DFT results

| formula | symmetry | case | functional | remark | result | lab value |
|---|---|---|---|---|---|---|
| YAgGe | P63mc | - | PBEsol | - | lowest optical phonon at the zone centre (negative if imaginary) 91.88 cm⁻¹ | - |
| Ta3MoCo2 | Fmm2 | - | HSE06 | - | lowest optical phonon at the zone centre (negative if imaginary) 92.59 cm⁻¹ | - |
| CoPd$_3$ | P4/mmm | -1% biaxial strain in the (001) plane | HSE06 | - | volume 14 Å³/atom | - |
| Cu$_3$InS$_2$ | C2/m | - | HSE06 | - | density 5.593 g/cm³; mean distance to the nearest neighbour 2.427 Å; lattice constant a 14.50 Å; lattice constant b 3.827 Å; lattice constant c 8.450 Å; β of the conventional cell 110.6 ° | - |
| TaW | Fd-3m | - | HSE03 | doubtful | mean Fermi velocity 7.176 10⁵ m/s | - |
| SrCaPb2O6 | Pmc21 | on the lattice of SrCaTi2O6 | PBEsol | - | lowest optical phonon at the zone centre (negative if imaginary) 39.46 cm⁻¹; mean electronic relative permittivity 5.126; long-wavelength refractive index (mean over directions) 2.264 | - |
| BiInO$_7$Y$_2$ | Ama2 | - | GW (G0W0@HSE06) | - | computed band gap 3.4 eV | - |
| Cu2ZnSiS4 | Pmn21 | +2.25% uniaxial strain along [001], other dimensions held | PBEsol | - | energy relative to the unstrained cell 4.834 meV/atom; uniaxial stress, positive in tension 3.860 GPa | - |
| AlGa$_2$P$_3$ | I-4m2 | - | rSCAN | - | computed smallest direct gap 2.095 eV | - |
| AsCs$_2$F$_5$ | I4mm | - | QSGW | - | computed band gap 8.8 eV | - |
| CaGaInS$_2$Te$_2$ | P1 | - | PBEsol | - | lowest optical phonon at the zone centre (negative if imaginary) 56.11 cm⁻¹; mean electronic relative permittivity 7.422; long-wavelength refractive index (mean over directions) 2.724 | - |
| AsIn$_5$N$_2$P$_2$ | R3m | +1.6% biaxial strain in the (0001) plane | PBEsol | without LO-TO splitting | highest zone-center phonon 506 cm-1 | - |
| M-type LuTaO4 | C2/c | -2.4% biaxial strain in the (001) plane, other dimensions held | r²SCAN | - | static dielectric constant 17 | unstrained LuTaO4 (M'-type fergusonite, P2/a, P2/c): static permittivity 16.2 (ceramic, 300 K, infrared reflectivity fit) |
| Hg$_2$MgS$_4$Sn | Cm | - | PBEsol | - | density of states within about 0.2 eV of the Fermi level 0.081 states/eV per atom | - |
| ThCr2Si2-type SrCo2Si2 | I4/mmm | -0.5% biaxial strain in the (001) plane | HSE06 | - | computed band gap 0.0 eV | - |
| AlAuCuHf | F-43m | on the lattice of HfIrCuAl | r2SCAN+SOC | - | density of states within about 0.2 eV of the Fermi level 0.291 states/eV per atom; mean Fermi velocity 7.509 10⁵ m/s | - |
| ordered SnS$_{0.25}$Se$_{0.5}$Te$_{0.25}$ | P4/mmm | - | BEEF-vdW | - | formation energy -0.4 eV/atom | - |
| AuCu$_2$ | Cmcm | - | r²SCAN | - | formation energy 0.0 eV/atom | - |
| CaCo$_2$Pb$_2$Sc | P-3m1 | - | r²SCAN | without LO-TO splitting | highest zone-center phonon 235 cm-1 | - |
| Al$_2$In$_2$N$_7$Sc$_3$ | R-3m | - | PET-OMat-S (machine-learned potential) | - | volume 11 Å³/atom | - |
| vanadium(V) oxide arsenate | P4/nmm | - | r²SCAN | doubtful: it includes the strain energy of another functional's geometry | formation energy -1.9 eV/atom | - |
| SeTi$_3$ | Cmcm | - | WC | - | density of states within about 0.2 eV of the Fermi level 0.811 states/eV per atom | - |
| hexagonal diamond Si | P63/mmc | +1.5% biaxial strain in the (10-10) plane | HSE06 | - | computed smallest direct gap 1.648 eV | unstrained Si (Fd-3m): smallest direct gap 3.5 eV (298 K, at zone centre) |
| Ni3Sn-type MoRh$_3$ | - | - | r²SCAN | - | volume 14 Å³/atom | volume 14.02 Å³/atom (diffraction) |